Formula & Space group & System & Theory & Remark & Result & observed \\
\hline
CoNi3Cu4 & P-4m2 & Pt substituting for Co, 1 in 4 & LDA & doubtful: it includes the strain energy of another functional's geometry & substitution energy E_sub -0.63 eV & - \\
tetragonal In3Hg2Ag3Te8 & P-4, tetragonal & - & LDA & - & calculated bandgap 0.00 eV & - \\
monoclinic AlY4Se2 & P2_1/m, monoclinic & - & GGA-PBEsol & doubtful: it relaxed to a cell whose proportions differ from the given one's by over 8% & density of states within about 0.4 eV of the Fermi energy 0.682 states/eV per atom & - \\
orthorhombic RbH2OF(010) surface & Pnma, orthorhombic & film thickness 8.3 Å & r²SCAN & doubtful: it includes the strain energy of another functional's geometry & γ_surf 0.29 J m-2 & - \\
Pd2La2Ge & - & (100)-oriented slab, thickness ≈ 11 Å, indices referred to the ordered cell & GGA-PBEsol & - & unit cell dimension a 3.994 Å; unit-cell edge length b 7.516 Å; mean distance to the closest neighbouring atom 2.778 Å; out-of-plane distance between the outermost atoms 9.788 Å & - \\
hexagonal NiFeGe & P-62m, hexagonal & - & r²SCAN & - & formation energy per atom -0.08 eV per atom & - \\
rhombohedral Zr2Al4C5 & R-3m, rhombohedral & nitrogen atom occupying a carbon lattice site (next to 5 Al), substituted fraction x = 1/15 & LDA & - & density of states within about 0.4 eV of the Fermi energy 0.115 states/eV per atom & - \\
ZrNbSb & I4/mmm & neutral Sb vacancy, 30-atom cell & GGA-PBEsol & - & density of states within about 0.4 eV of the Fermi energy 0.658 states/eV per atom & - \\
tetragonal NiPt2Mg & I4/mmm, tetragonal & - & r²SCAN & - & unit cell dimension a 3.951 Å; cell parameter along the c axis 7.299 Å; density 13.79 g/cc; mean distance to the closest neighbouring atom 2.689 Å; shortest interatomic contact 2.689 Å & - \\
orthorhombic Bi2O2S (bismuth oxysulfide) & Pnnm, orthorhombic & (100) facet, film thickness 3.8 Å & GGA-PBEsol & - & γ_surf 0.41 J m-2 & - \\
cubic ZnTe (zinc telluride) & F-43m, cubic & tungsten atom occupying a zinc lattice site, substituted fraction x = 1/16 & DD-r²SCANH & - & calculated widest band gap in the vicinity of the Fermi level 1.403 eV; calculated HOMO-LUMO gap 1.403 eV & undoped ZnTe (F-43m): band gap = 2.39 eV (2 K) \\
Ga3Ba & - & (10-11)-oriented slab, approximately 7 Å thick, with Ge on the outermost Ga sites & SOGGA & - & density of states within about 0.2 eV of the Fermi energy 0.322 states/eV per atom & - \\
monoclinic Mo2Nb6Hf & C2/m, monoclinic & - & PET-OMat-S (machine-learned potential) & - & formation energy per atom -0.04 eV per atom & - \\
orthorhombic GaZn2PN4 & Pmn2_1, orthorhombic & - & LDA & - & hole effective mass (harmonic mean over directions) 1.018 m₀ & - \\
NaHF2 & Pnnm & (001) surface, 8.6 Å film & GW (G0W0 from r²SCAN) & doubtful & calculated min. direct gap 11.75 eV & - \\
cubic SnAgPd2(110) surface & Fm-3m, cubic & film thickness 4.5 Å & r²SCAN & - & calculated bandgap 0.00 eV & - \\
Tl2Au4S3 & Pmmn & - & r²SCAN & - & unit cell dimension a 7.579 Å; unit-cell edge length b 12.17 Å; cell parameter along the c axis 4.806 Å & a = 7.507, b = 11.918, c = 4.688 Å (diffraction, on the paper's own axes) \\
rhombohedral Ga4BAs4Sb(11-20) surface & R3m, rhombohedral & film thickness 5.9 Å & HSE & - & calculated bandgap 0.75 eV & - \\
monoclinic GaAgSTe & Cc, monoclinic & indium atom occupying a gallium lattice site, substituted fraction x = 1/8 & r²SCANh & - & calculated widest band gap in the vicinity of the Fermi level 1.596 eV; calculated HOMO-LUMO gap 1.596 eV & - \\
TaAu5 & P4/mmm & (110) surface, 8.2 Å film & HSE & - & vacuum work function 4.71 eV & - \\
hexagonal AlNiZr(10-10) surface & P-62m, hexagonal & film thickness 17.8 Å & GGA-PBEsol & - & vacuum work function 3.75 eV & - \\
hexagonal GaNiLa(11-20) surface & P6_3/mmc, hexagonal & film thickness 6.4 Å & GGA-PBEsol & - & γ_surf 1.33 J m-2 & - \\
Pd5HgP & P4/mmm & neutral Pd vacancy (12-fold site), 28-atom cell & GGA-PBEsol & - & density of states within about 0.4 eV of the Fermi energy 0.413 states/eV per atom & - \\
face-centered cubic rhodium metal & - & neutral helium at an interstitial site, 27-atom supercell & GGA-PBEsol & - & density of states within about 0.4 eV of the Fermi energy 1.349 states/eV per atom & - \\
chalcopyrite cadmium silicon arsenide & - & strontium atom occupying a cadmium lattice site, substituted fraction x = 1/8 & HSEsol & - & calculated widest band gap in the vicinity of the Fermi level 1.280 eV; calculated HOMO-LUMO gap 1.280 eV & undoped CdSiAs2 (I-42d): band gap = 1.6 eV \\
VNiGe & Pnma & (110) surface, 4.6 Å film & r²SCAN & - & density of states within about 0.2 eV of the Fermi energy 0.699 states/eV per atom & - \\
orthorhombic MgBa2As2(100) surface & Cmc2_1, orthorhombic & film thickness 4.5 Å & r²SCAN & - & γ_surf 0.60 J m-2 & - \\
monoclinic Rh2Au2Sr3Ge4 & C2/m, monoclinic & silver atom occupying a rhodium lattice site, substituted fraction x = 1/6 & r²SCAN & - & substitution energy E_sub 1.79 eV & - \\
monoclinic Al2Ag5Au5 & C2/m, monoclinic & mercury atom occupying an aluminum lattice site, substituted fraction x = 1/6 & SCAN+rVV10 & doubtful: it includes the strain energy of another functional's geometry & substitution energy E_sub 1.24 eV & - \\
Na2PbCdCl6 & R3 & Ag substituting for Na (site 1 of 2), 1 in 8 & GGA-PBEsol & - & substitution energy E_sub 2.88 eV & - \\
HfZr4N5 & I4/mmm & Ti substituting for Zr (site 1 of 2), 12.5% Ti & revTPSS & - & density of states within about 0.4 eV of the Fermi energy 0.339 states/eV per atom & - \\
rhombohedral ordered Cd0.8Zn0.2S0.8Te0.2(11-20) surface & R3m, rhombohedral & film thickness 4.1 Å & HISS+SOC & - & CBM depth below vacuum 3.27 eV & - \\